AM05 predicts that CoPt (Pm-3m) has an atomic volume of 13.0 Å^3/atom. Measurements on CoPt (P4/mmm) find a volume of 13.34 Å³/atom (diffraction).
PBE gives SnGe2Te3 (I4/mmm) an atomic volume of 29.2 Å^3/atom.
PBE predicts that PtNi2GeSi2 (Pmm2) (at 4 GPa) has a DOS near E_F (about ±0.4 eV) of 0.275 states/eV per atom.
PET-MAD-S 1.6 (machine-learned potential) predicts that La3Ge7 (Cmmm) has an atomic volume of 23.4 Å^3/atom.
PET-MAD-S 1.6 (machine-learned potential) predicts that ZrHfN2 (R3m) (remark: without LO-TO splitting) has an ω_max(Γ) of 525 cm⁻¹.
rigid-ion Morse (force field) gives ZnMg2O3 (Pmmm) (P = 1.5 GPa) an atomic volume of 9.3 Å^3/atom.
GFN1-xTB (tight binding) predicts that Si2CGe (R3m) (+1.5% uniaxial deformation along [11-20]) has an atomic volume of 16.7 Å^3/atom.
PBE0 gives Na6NBi (P-6m2) a computed direct gap E_g,dir of 0.547 eV.
PBEsol gives NiAs-type MoN (ε_biax = -0.8% in the (10-10) plane) an atomic volume of 9.7 Å^3/atom. Experimentally, unstrained MoN (P63mc) has a volume of 10.01 Å³/atom (diffraction).
revPBE+D3 gives CdZnO2 (P-4m2) (-1.5% uniaxial strain along [100]) an atomic volume of 14.6 Å^3/atom.
PBE gives MgCdHF3 (Cmcm) a computed VBM–CBM gap of 4.36 eV.
PBEsol gives a sheet of SnO a computed VBM–CBM gap of 2.98 eV.